Calculated properties

formula; symmetry; functional; remark; E_form [eV per atom]; lab value
AlAuZn; F-43m, no. 216; MACE-MPA-0 (machine-learned potential); -; -0.28; -
SSe5V2Zr; P3m1, no. 156; DFT-LDA; doubtful: it includes the strain energy of another functional's geometry; -0.93; -
cubic zirconium monoxide; -; GGA-PBEsol; -; -2.48; -
Al2CoPt; Fm-3m, no. 225; SevenNet-0 (machine-learned potential); -; -0.79; -
BrNNa2; P-6m2, no. 187; DFT-LDA; -; -1.05; -
Ir3O8W; P2/m, no. 10; r2SCAN meta-GGA; -; -1.22; -
AuCuInSn; P3m1, no. 156; r2SCAN meta-GGA; doubtful: it includes the strain energy of another functional's geometry; -0.14; -
ReMn2Cu3Al6; C2/m; GGA-PBE; -; -0.22; -
AsHgSe2; R-3m, no. 166; PET-OMat-S (machine-learned potential); -; -0.05; -
BiGaO3; R-3, no. 148; GGA-PBEsol; -; -1.56; -
SnSi5C3Ge3; P3m1; optB88-vdW; doubtful: it includes the strain energy of another functional's geometry; 0.18; -
Au4BaSb2; R-3m, no. 166; GGA-PBE; -; -0.36; -
tetragonal potassium hexabromostannate; -; GGA-PBE; -; -1.28; K2SnBr6 (phase not stated): formation enthalpy -1218 kJ/mol (298 K)
MoN2W; Cm, no. 8; GGA-PBEsol; doubtful: it includes the strain energy of another functional's geometry; -0.53; -
Si4TiW; Cmmm, no. 65; GGA-PBE; doubtful: it includes the strain energy of another functional's geometry; -0.38; -
hexagonal cadmium telluride; -; TPSS; -; -0.41; CdTe (F-43m): formation enthalpy -24.3 kcal/mol (298 K)
ScZr2V; Pmm2; r2SCAN meta-GGA; doubtful: it includes the strain energy of another functional's geometry; 0.16; -
Ga3InSe4; P3m1, no. 156; PBE+D3(BJ); -; -0.53; -
potassium copper trichloride; Pm-3m, no. 221; optB88-vdW; -; -1.39; KCuCl3 (P21/c): formation enthalpy -667 kJ/mol (single crystal, 298.15 K)
orthorhombic nickel germanide; -; GGA-PBE; -; -0.31; -
HfTiO4; Pc; r2SCAN meta-GGA; doubtful: it includes the strain energy of another functional's geometry; -3.62; HfTiO4 (orthorhombic alpha-PbO2 type, disordered, Pbcn): formation enthalpy -2034 kJ/mol (powder, 298 K, oxide-melt solution calorimetry with tabulated oxide enthalpies)
Ag2NbO6Ta; R-3, no. 148; DFT-LDA; doubtful: it includes the strain energy of another functional's geometry; -2.16; -
GeP2Pb; P3m1, no. 156; PBE+D3(BJ); -; 0.13; -
CdO8Sc4Zn; F-43m, no. 216; GGA-PBE; doubtful: it includes the strain energy of another functional's geometry; -2.86; -
Mo3NbS8; P-6m2, no. 187; r2SCAN meta-GGA; doubtful: it includes the strain energy of another functional's geometry; -1.00; -
2H-copper indium oxide; P6_3/mmc, no. 194; GGA-PBE; -; -1.11; -
As2Ga2InP; I-4m2, no. 119; SCAN; doubtful: it includes the strain energy of another functional's geometry; -0.35; -
Al2N4ScY; R-3m, no. 166; GGA-PBE; doubtful: it includes the strain energy of another functional's geometry; -1.53; -
Au4O4W; I4/mmm, no. 139; r2SCAN meta-GGA; doubtful: it includes the strain energy of another functional's geometry; -0.43; -
O6ScSr2Ta; P4/mmm, no. 123; GGA-PBEsol; doubtful: it includes the strain energy of another functional's geometry; -3.38; -
Cs2Pb2Cl3Br3; Pmmm; GGA-PBEsol; -; -1.47; -
MgNiO2; Fd-3m; GGA-PBE; -; -1.61; -